Computed values

BaFeCoO6 [P312], at 1.5 GPa
functional: PBEsol+SOC
calculated E_gap: 0.00 eV

Ruddlesden-Popper Ba2SnO4, +1% strain applied along the [110] axis
functional: rigid-ion Morse (force field)
volume: 16.5 Å³ per atom
experiment: unstrained Ba2SnO4 (I4/mmm): volume 16.17 Å³/atom (diffraction)